Crystal & Space group & Case & Functional & Cell volume per atom [Å3/atom] & experimental value \\
\hline
C1 Mo2 & P-3m1 & - & PET-MAD-S 1.6 (machine-learned potential) & 13 & - \\
Be2 Cd1 Se4 Zn1 & I-4 & - & r²SCAN+D4 & 21 & - \\
Eu1 H1 O1 & R-3m & - & PBEsol & 13 & - \\
Ba1 Ge1 N2 & P4/nmm & - & LDA & 15 & - \\
Mo1 O4 Sn1 & P213 & +1.5% biaxial strain parallel to (001) & r²SCAN & 17 & - \\
V5Pd & Cmmm & -2.25% uniaxial strain along [001] & SevenNet-l3i5 (machine-learned potential) & 14 & - \\
Ga7NSb6 & I-4m2 & - & r²SCAN & 26 & - \\
Al1 Ga3 Mg2 O8 & R3m & -2.25% biaxial strain parallel to (0001) & PET-OMAD-S (machine-learned potential) & 10 & - \\
Al2 Ga1 N3 & Cmc21 & - & r²SCAN-L & 11 & - \\
Li4SrP2 & R-3m & - & HSE06 & 18 & - \\
Al3 Fe1 Ti1 Zr1 & R3m & - & LDA & 15 & - \\
CuNi5B6 & Cm & - & HSE06 & 9 & - \\
C1 Mo2 N2 Nb1 & Amm2 & - & PBEsol & 10 & - \\
BaCoNiSb2 & I-4m2 & - & PBEsol & 22 & - \\
Cu1 Ga2 P1 Se2 & I-4m2 & - & PBEsol & 21 & - \\
Sr2CdAs2 & Cmc21 & - & PBEsol & 28 & volume = 28.52 Å³/atom (150 K, diffraction) \\